Formula & Space group & System & Theory & Remark & Result & experiment \\
\hline
CdB$_{2}$ZrO$_{6}$ & R$\bar{3}$ & (0001) biaxial strain, ε = +2% & MACE-MPA-0 (machine-learned potential) & - & strain energy E$_{s}$ 7.214 meV/atom; mean in-plane stress σ$_{∥}$ (positive = tensile) 5.026 GPa & - \\
wurtzite MgO & P63mc & -0.8% uniaxial strain along [11-20] & SCAN & - & calculated E$_{gap}$ 4.2 eV & unstrained MgO (rock salt, Fm-3m): band gap 7.83 eV \\
Ag$_{2}$Cu$_{2}$Al & R3m & (0001) biaxial strain, ε = -0.8% & GGA-PBE & - & D(E) averaged from about 0.2 eV below to about 0.2 eV above E$_{F}$ 0.284 states/eV per atom & - \\
Ge8SSe7 & Pm & -1.2% biaxial strain in the (001) plane & DFT-LDA & - & strain energy E$_{s}$ 2.698 meV/atom; mean in-plane stress σ$_{∥}$ (positive = tensile) -1.489 GPa & - \\
CdHgZn$_{2}$S$_{4}$ & Cm & - & GGA-PBEsol & without LO-TO splitting & highest optical phonon frequency at Γ 325 cm⁻¹ & - \\
SnGeSeTe & Pmm2 & +1.5% biaxial strain in the (001) plane & GGA-PBE & - & volume 30 Å³/atom & - \\
ZrCu$_{3}$O$_{4}$ & P2/m & at a pressure of 1.5 GPa & r2SCAN meta-GGA & - & volume 13 Å³/atom & - \\
Ge2BiSb3Te8 & Cm & - & GGA-PBEsol & - & smallest first-neighbour distance of antimony 2.992 Å; d$_{max}$ from Sb to its first coordination shell 3.256 Å & - \\
YInGaP$_{3}$ & C2/m & - & PET-OMat-S (machine-learned potential) & - & bulk elastic modulus 74 GPa & - \\
ZrPtSi2 & Pmc21 & +2% uniaxial strain along [010] & rSCAN & - & volume 17 Å³/atom & - \\
Nb$_{3}$TaC$_{3}$Si & P3m1 & same cell size and shape as Nb$_{3}$VC$_{3}$Si & GGA-PBE & - & D(E) averaged from about 0.4 eV below to about 0.4 eV above E$_{F}$ 0.423 states/eV per atom & - \\
Ge$_{5}$Si$_{3}$ & R3m & under uniaxial strain of +2.25% in the [0001] direction & GGA-PBEsol & - & electron effective mass 0.17 m₀ & - \\
paraelectric lithium niobate & R$\bar{3}$c & - & HSE03 & - & calculated minimum direct band gap 3.606 eV & LiNbO3 (R3c): smallest direct gap 4.0 eV (single crystal, 298 K, direct transition) \\
WSSe & P$\bar{6}$m2 & (0001) biaxial strain, ε = -2% & vdW-DF-cx & doubtful & orientationally averaged effective hole mass (harmonic average) 0.836 m₀ & - \\
Zr$_{3}$Ge$_{3}$N$_{8}$ & R3 & - & revTPSS & - & calculated minimum direct band gap 2.342 eV & - \\
germanium dioxide (GeO$_{2}$) & P6$_{3}$/mmc & - & GGA-PBE & - & volume 21 Å³/atom & GeO2 (P42/mnm): volume 9.20 Å³/atom (diffraction) \\
Na$_{2}$Al$_{2}$SiSb & P4mm & - & revPBE & doubtful & D(E) averaged from about 0.2 eV below to about 0.2 eV above E$_{F}$ 0.295 states/eV per atom & - \\
HfVO$_{4}$ & R$\bar{3}$m & - & r2SCAN meta-GGA & doubtful: it includes the strain energy of another functional's geometry & enthalpy of formation -3.0 eV atom⁻¹ & - \\
HfZr$_{3}$Se$_{8}$ & P$\bar{4}$m2 & at a pressure of 2 GPa & GFN1-xTB (tight binding) & - & calculated E$_{gap}$ 0.4 eV & - \\
YSc$_{2}$InN$_{4}$ & R3m & - & MACE-MPA-0+D3(BJ) (machine-learned potential) & without LO-TO splitting & highest optical phonon frequency at Γ 593 cm⁻¹ & - \\
Li$_{2}$GaAlO$_{4}$ & C2/m & - & r2SCAN meta-GGA & - & orientationally averaged effective hole mass (harmonic average) 1.169 m₀ & - \\
C14 ZrMn$_{2}$ & - & - & DFT-LDA & - & enthalpy of formation -0.2 eV atom⁻¹ & formation enthalpy -66.6 kJ/mol (high-temperature drop calorimetry) \\
In3Ga2As2Sb3 & Cm & +1.5% uniaxial strain along [100] & GGA-PBEsol & - & volume 30 Å³/atom & - \\
Ti$_{4}$B$_{3}$C & Pm & - & GGA-PBE & - & D(E) averaged from about 0.2 eV below to about 0.2 eV above E$_{F}$ 0.468 states/eV per atom & - \\